Calculated properties

| Crystal | Symmetry | Functional | Volume per atom [A^3/atom] | experiment |
|---|---|---|---|---|
| Pd3Cu4 | R-3m | r2SCAN | 13.4 | - |
| Yb2In | Pnma | r2SCAN | 29.1 | - |
| BaOs2P2 | I4/mmm | PBE | 20.3 | - |
| simple hexagonal germanium | - | r2SCAN | 18.7 | Ge (Fd-3m): volume = 22.63 Å³/atom (298 K, diffraction) |